DFT results

monoclinic YNbO₄ [P2/c, no. 13]
functional: PBEsol, at 300 K with vibrations
finite-temperature volume V at 300 K (DFT-PBEsol, vibrations included): 12.15 Å^3/atom
measured: YNbO4 (C2/c): volume 12.36 Å³/atom (diffraction)

tetragonal Li₃Cu₅Hf₂S₈ [I-4m2, no. 119]
functional: DFT (PBE)
ΔHf: -0.92 eV per atom

orthorhombic BaMnF₄ [Cmc2₁, no. 36], double counting: following, kelvin: 600
functional: PBEsol+DMFT at 600 K, paramagnetic
theoretical energy gap of the paramagnetic state from dynamical mean-field theory: 6.5 eV
largest dynamically screened local magnetic moment along a single axis in the paramagnetic phase (DMFT): 4.9 Bohr magnetons
largest equal-time local moment ⟨m_z²⟩^(1/2) from dynamical mean-field theory (DMFT): 4.93 Bohr magnetons

monoclinic N₃S₄Cl [P2₁/m, no. 11]
functional: r²SCAN+D4
theoretical energy band gap: 1.73 eV

Pr2NiCrO6 [P21/c]
functional: r²SCAN+U
crystallographic density Dx: 6.95 g/cc
energy relative to competing phases: -10 meV per atom

tetragonal CoMnO₄ [I4₁md, no. 109]
functional: r2SCAN meta-GGA
maximum local magnetic moment: 2.32 Bohr magnetons
saturation magnetic polarisation Js: 0.22 T
abs(P(EF)): 98 %
energy by which FM order is favored over the best competing order: -10 meV per magnetic atom

orthorhombic LaPt₂Al [Pnma, no. 62]
functional: r2SCAN meta-GGA
ΔHf: -1.19 eV per atom

rhombohedral Cu₃MnSeS₃ [R3m, no. 160]
functional: r²SCAN+rVV10
maximum local magnetic moment: 2.46 Bohr magnetons
saturation magnetic polarisation Js: 0.00 T
energy by which FM order is favored over the best competing order: -4 meV per magnetic atom

LiGaSnF6 [Cm]
functional: r2SCAN meta-GGA
ΔHf: -2.76 eV per atom

trigonal V₃SeI₇ [P3m1, no. 156]
functional: HSE06 hybrid DFT
theoretical energy band gap: 1.10 eV

tetragonal Rb₂NiPdF₆ [P4/mmm, no. 123]
functional: r²SCAN+U
maximum local magnetic moment: 1.73 Bohr magnetons
saturation magnetic polarisation Js: 0.00 T
energy by which FM order is favored over the best competing order: -222 meV per magnetic atom

cubic MnAs [Fm-3m, no. 225]
functional: HSE06 hybrid DFT
maximum local magnetic moment: 4.23 Bohr magnetons
saturation magnetic polarisation Js: 1.26 T
energy by which FM order is favored over the best competing order: 73 meV per magnetic atom
measured: MnAs (NiAs type, P63/mmc): ordered moment 3.4 μB (for Mn); MnAs (P63/mmc): saturation magnetisation 1.09 T (low temperature, T to 0 K)

tetragonal ZnTe [P4₂/mnm, no. 136]
functional: HSEsol
ΔHf: -0.52 eV per atom
measured: ZnTe (zincblende (B3), F-43m): formation enthalpy -0.624 eV/atom (298 K)

hexagonal NdZn₃P₃ [P6₃/mmc, no. 194]
functional: DFT (PBE)
remark: 4f moments left out
net spin moment: 0.00 Bohr magnetons per atom

MgCoF5 [C2/c]
functional: r²SCAN+U
maximum local magnetic moment: 3.12 Bohr magnetons
saturation magnetic polarisation Js: 0.00 T
energy by which FM order is favored over the best competing order: -14 meV per magnetic atom

rocksalt AgBr
functional: a fit to the RPA's screening (on r²SCAN's bands)
screening parameter μ: 1.29 Å⁻¹

orthorhombic Tl₂Cu₆Te₇ [Immm, no. 71]
functional: r2SCAN meta-GGA
ΔHf: -0.11 eV per atom

half-Heusler TiNiSn [F-43m, no. 216]
functional: HSE06 hybrid DFT
cell volume per atom: 17.0 Å^3/atom
measured: volume 17.47 Å³/atom (diffraction)

stannite-type Cu₂MnSnSe₄
functional: r2SCAN meta-GGA
theoretical energy band gap: 0.07 eV
measured: Cu2MnSnSe4 (kesterite, I-4): band gap 0.88 eV (direct)

monoclinic RbK₃Pd₂C₄ [Pm, no. 6]
functional: r²SCAN+rVV10
bulk modulus: 39 GPa

rhombohedral Ca₆La₃C [R-3m, no. 166]
functional: DFT (PBE)
cell volume per atom: 37.0 Å^3/atom

triclinic AuIrF₆ [P-1, no. 2]
functional: r2SCAN meta-GGA
ΔHf: -1.40 eV per atom

cubic SrVO₃
functional: r²SCAN+U
ΔHf: -2.94 eV per atom

Li2Mg2V3F12 [P-31m]
functional: r²SCAN+U
crystallographic density Dx: 3.43 g/cc
energy relative to competing phases: 92 meV per atom

trigonal Cr₃Zn₂C [P-3m1, no. 164]
functional: r2SCAN meta-GGA
cell volume per atom: 12.6 Å^3/atom

triclinic (SF₃)(SOF₂)(SO₃F) [P1, no. 1]
functional: r2SCAN meta-GGA
ΔHf: -1.54 eV per atom

RbTe [Pbam]
functional: r2SCAN meta-GGA
crystallographic density Dx: 4.39 g/cc
energy relative to competing phases: -17 meV per atom
cohesion energy: 2.53 eV per atom

tetragonal EuNi₂Ru₂B₄ [P-4, no. 81]
functional: DFT (PBE)
ΔHf: -0.40 eV per atom

monoclinic Ag₂(HF₂)F₅ [C2, no. 5]
functional: r2SCAN meta-GGA
crystallographic density Dx: 4.30 g/cc
energy relative to competing phases: 49 meV per atom
cohesion energy: 2.63 eV per atom

cubic SrMoO₃ [Pm-3m, no. 221]
functional: DFT (PBE)
crystallographic density Dx: 6.03 g/cc
energy relative to competing phases: 42 meV per atom
cohesion energy: 5.84 eV per atom
D(EF): 0.37 per eV per atom
measured: SrMoO3 (cubic perovskite, Pm-3m): density 6.127 g/cm³ (theoretical density)

tetragonal RbCuF₄ [I4/mcm, no. 140], double counting: following, kelvin: 600
functional: PBEsol+DMFT at 600 K with no U on the anions
relative DMFT spectral weight of the magnetic ions at the poorer gap edge (taken as 0 for no gap or a gap set by a wide band): 0.0 %

monoclinic SrLu₂O₄ [P2/m, no. 10]
functional: HSE06 hybrid DFT
theoretical smallest direct gap: 4.50 eV
crystallographic density Dx: 7.34 g/cc
energy relative to competing phases: 137 meV per atom